Computed values

hexagonal AgPd [P-6m2, #187]
functional: PET-OMAD-S (machine-learned potential)
volume: 15 Å³ per atom

tetragonal Fe3GeZr8 [P422, #89]
functional: PET-OMat-S (machine-learned potential)
remark: doubtful: it relaxed to a cell whose proportions differ from the given one's by over 8%
volume: 19 Å³ per atom

monoclinic CuSSe2SnY [Cc, #9], +2.4% (100) biaxial strain, out-of-plane dimension fixed
functional: SevenNet-l3i5 (machine-learned potential)
energy relative to the unstrained cell: 6.973 meV/atom
mean in-plane stress, positive in tension: 1.816 GPa

tetragonal Sr4Zn [I4/m, #87]
functional: PET-OMAD-S (machine-learned potential)
energy of formation: 0.0 eV per atom

orthorhombic Ni5Ti [Cmmm, #65]
functional: DFT (PBEsol)
density of states within about 0.2 eV of the Fermi level: 1.050 states/eV per atom

monoclinic Ge4Mg2S3Se3 [Cm, #8]
functional: DFT (PBEsol)
volume: 20 Å³ per atom

YTaAs [I4/mmm], +2.25% biaxial strain in the (001) plane
functional: r2SCAN meta-GGA
computed band gap: 0.0 eV

tetragonal Al2VZn [I-4m2, #119]
functional: r2SCAN meta-GGA
lowest optical phonon at the zone centre (negative if imaginary): 182.3 cm⁻¹

cooperite (PtS), P = 9 GPa
functional: PET-OMat-S (machine-learned potential)
volume: 18 Å³ per atom
lab value: PtS (P42/mmc) at ambient pressure: volume 18.36 Å³/atom (diffraction)

cubic AlPt3
functional: MEAM (force field)
remark: without LO-TO splitting
top optical phonon: 358 cm⁻¹

Ti3NiRh2 [P4/mmm]
functional: WC
density of states within about 0.2 eV of the Fermi level: 1.280 states/eV per atom

monoclinic BiLi2O4Sb [P2/m, #10]
functional: DFT (PBEsol)
energy of formation: -1.3 eV per atom

orthorhombic As4BaCo2Rh2Sr [C222, #21]
functional: r2SCAN meta-GGA
volume: 20 Å³ per atom

TaMn2Ga [P4/mmm]
functional: r²SCAN+rVV10
volume: 14 Å³ per atom

TiW5 [P-3m1]
functional: HSE06 hybrid DFT
computed band gap: 0.0 eV

trigonal CNNb2Ta2 [P3m1, #156], biaxially strained by -2% in the (11-20) plane
functional: DFT (PBEsol)
volume: 13 Å³ per atom